According to MACE-MPA-0 (machine-learned potential), Al4P3As [P-4m2] (+2% biaxial strain in the (001) plane) (remark: without LO-TO splitting) has a highest zone-center phonon frequency of 433 cm-1.
According to r2SCAN, MgHgO2 [R-3m] (remark: without LO-TO splitting) has a highest zone-center phonon frequency of 679 cm-1.
At the optB88-vdW level, Ba2ZrTiO6 [Fm-3m] (+1.5% uniaxial strain along [111], other dimensions held) shows a calculated band gap of 2.2 eV. Experiment gives unstrained Ba2ZrTiO6 (alloy, Pm-3m) a band gap of 3.3 eV (diffuse reflectance).
At the r2SCAN+rVV10 level, HfS3Se5Sn3 [P3m1] shows a density of 5.705 g/cm³, a mean distance to the nearest neighbour of 2.638 Å, a lattice constant a of 3.750 Å, a lattice constant c of 24.52 Å and a mean distance from the Hf site to its 6 nearest neighbours of 2.619 Å.
According to PBEsol, AgBaS2SeY [Cmcm] has a mean electron effective mass of 0.82 m_e.
According to MACE-MPA-0 (machine-learned potential), NP3Pt2 [P21] (-4.5% strain applied along the [010] axis) has a lowest optical phonon at the zone centre (negative if imaginary) of 90.96 cm⁻¹.
At the HSE06 level, AgAlPtRu [F-43m] shows a lowest optical phonon at the zone centre (negative if imaginary) of 143.3 cm⁻¹.
At the r2SCAN level, Zn3Al [C2/m] (-1% biaxial strain in the (010) plane) (remark: without LO-TO splitting) shows a highest zone-center phonon frequency of 300 cm-1.
According to r2SCAN, CdGa2O4 [P-42m] (remark: without LO-TO splitting) has a highest zone-center phonon frequency of 685 cm-1.
At the vdW-DF3-opt2 level, ScAlO3 (scandium orthoaluminate) [R3c] shows a bulk modulus of 186 GPa. In experiments on ScAlO3 (GdFeO3-type perovskite, Pnma), the bulk modulus is 218 GPa (isothermal, from high-pressure compression).
According to HSE06, AcCsF4 [P4/mmm] ([001] axis strained by +3%, remaining dimensions unchanged) has a calculated band gap of 7.8 eV.
At the optPBE-vdW level, Mn2PtSn [F-43m] (remark: not the ground state) shows a volume of 16 Å³/atom.
At the vdW-DF-cx level, Ga3LaSc2 [P4/mmm] (remark: without LO-TO splitting) shows a highest zone-center phonon frequency of 231 cm-1.
At the PET-OMat-S (machine-learned potential) level, Rh2TiV3 [P4mm] shows a volume of 14 Å³/atom.
According to LDA, CsRbS2 [Imm2] has a volume of 36 Å³/atom.
At the MACE-MPA-0 (machine-learned potential) level, Sr2Ir2SnSi [P4mm] shows a highest zone-centre vibration of the computed cell of 295.4 cm⁻¹.
At the rVV10 level, AuI [Cmme] shows a lattice constant a of 5.902 Å, a lattice constant b of 6.272 Å, a lattice constant c of 7.153 Å, a density of 8.124 g/cm³ and a mean distance to the nearest neighbour of 2.688 Å. In the lab, AuI (tetragonal, P42/ncm) shows a density of 8.25 g/cm³.
At the DD-PBE0 level, SrYInSnO6 [R3] shows a calculated band gap of 4.7 eV.
According to PET-OMAD-S (machine-learned potential), Al2GeO [I-42d] has a lowest optical phonon at the zone centre (negative if imaginary) of 60.88 cm⁻¹.
At the DD-r2SCANH level, orthorhombic germanium(II) selenide (ε_biax = -1% in the (001) plane) shows a calculated band gap of 1.4 eV. Measurements on unstrained GeSe (Pnma) find a band gap of 1.2 eV (optical).
At the rVV10 level, Ti2SiAsTe2 [P-4m2] shows a lowest optical phonon at the zone centre (negative if imaginary) of 65.24 cm⁻¹.
According to HSE06, CdSe3TeZn3 [Pm] has a calculated band gap of 1.7 eV.
According to HSE06, FInMoO4 [C2/m] (+3% strain applied along the [001] axis) has a calculated band gap of 5.4 eV.
At the HSE06 level, Bi4CdSr4Zn [Cm] shows a highest zone-centre vibration of the computed cell of 147.1 cm⁻¹ and an energy of mixing from Sr2CdBi2 and Sr2ZnBi2 in the Cmc21 structure of 2.160 meV/atom.
According to r2SCAN, hexagonal tungsten monocarbide (ε_biax = +3% in the (11-20) plane) has a lattice constant a of 2.968 Å, a lattice constant c of 2.921 Å, a density of 14.93 g/cm³, a mean distance to the nearest neighbour of 2.226 Å, a shortest distance from C to its first shell of neighbours of 2.226 Å and a longest distance from C to its first shell of neighbours of 2.260 Å. Experiment gives unstrained WC (P-6m2) a density of 15.6 g/cm³ (298 K). Experiment gives unstrained WC (α, hexagonal, P-6m2) a = 2.906, c = 2.839 Å.
At the AM05 level, CuAlSiSe4 [I-4] shows a hole mass (harmonic mean over directions) of 0.457 m_e.
At the HSE12 level, CaO4Ru2S2 [C2] (remark: doubtful) shows a largest spin moment on one atom of 2.021 μB.
According to rev-vdW-DF2, CsSnTe3 [P-1] (remark: doubtful: it includes the strain energy of another functional's geometry) has a formation energy of -0.5 eV/atom.
At the N12-SX level, AlAsCaO [P63mc] shows a calculated smallest direct gap of 3.514 eV.
At the SG4 level, RhTi2 [I4/mmm] (ε_biax = -3.6% in the (001) plane) (remark: doubtful: the average over energy may be far from the value at the Fermi level itself, and can even change the other way) shows a density of states within about 0.2 eV of the Fermi level of 0.442 states/eV per atom.
According to MS1, AuMn3N [P-4m2] has a density of states within about 0.4 eV of the Fermi level of 0.532 states/eV per atom and a largest spin moment on one atom of 3.462 μB.
According to HSE06, SrLaNaSSe2 [Cmcm] has a calculated smallest direct gap of 2.903 eV.